Simulation summary

In the lab, bulk ZnSnO3 (R-3) shows a band gap of 3.7 eV (powder, optical absorption). According to HSE06@PBE, the (100) facet of zinc metastannate (ZnSnO3) (C2/m) (slab thickness = 18.9 Å) has a calculated E_g (direct) of 2.296 eV.
When bulk In0.5Ga0.5As (alloy, F-43m) is measured, the band gap is 0.75 eV. According to HSEsol, the (11-20) facet of CuPt-ordered In0.5Ga0.5As (slab thickness = 6.3 Å) has a calculated E_g (direct) of 1.290 eV.
According to GGA-PBE, the (100) facet of hafnium silicate (HfSiO4) (P-421m) (slab thickness = 6.7 Å) has a calculated E_g (direct) of 3.615 eV.
At the DFT-LDA level, the (100) facet of strontium zirconium titanium oxide (Sr2ZrTiO6) (I4/m) (slab thickness = 11.2 Å) shows a calculated E_g (direct) of 2.927 eV.
At the HSE level, a two-dimensional (2D) nanosheet of ScAgP2S6 (P-31c) (1-layer) shows a calculated E_g (direct) of 3.104 eV.
At the r2SCAN+D3(BJ) level, a two-dimensional (2D) nanosheet of tungsten trisulfide (WS3) (P4/ncc) (2L) shows a calculated E_g (direct) of 1.222 eV.
At the HSE level, cubic SrF2 (Fm-3m) shows a calculated E_g (direct) of 9.196 eV.
At the DFT-LDA level, a two-dimensional (2D) nanosheet of hafnium titanium tin sulfide (Hf2TiSnS8) (Cm) (2L) shows a calculated E_g (direct) of 0.681 eV.
At the GGA-PBEsol level, the (11-20) facet of ordered AlP0.5As0.5 (R3m) (slab thickness = 9.9 Å) shows a calculated E_g (direct) of 1.238 eV.
Experimentally, bulk Y2O3 (Ia-3) has a band gap of 5.5 eV. According to GGA-PBEsol, the (11-20) surface of A-type Y2O3 (P-3m1) (5.5 Å film) has a calculated E_g (direct) of 2.313 eV.
According to HSEsol, GeSb2Se4 (R3m) has a calculated E_g (direct) of 0.534 eV.
According to r2SCAN+rVV10, a sheet of Ga4SeS3 (Cm) (1 layer) has a calculated E_g (direct) of 2.884 eV.
According to GGA-PBE, HfSnO4 (P21/m) has a calculated E_g (direct) of 2.732 eV.
At the GGA-PBEsol level, the (111) facet of germanium (Ge) (H-terminated 6.6 Å slab) shows a calculated E_g (direct) of 0.682 eV.
At the r²SCAN level, a two-dimensional (2D) nanosheet of BiSbTe3 (R3m) (3L) shows a calculated E_g (direct) of 0.460 eV.
According to HSE03, the (11-20) facet of aluminum bismuth oxide (AlBiO3) (R-3) (slab thickness = 10.1 Å) has a calculated E_g (direct) of 3.658 eV.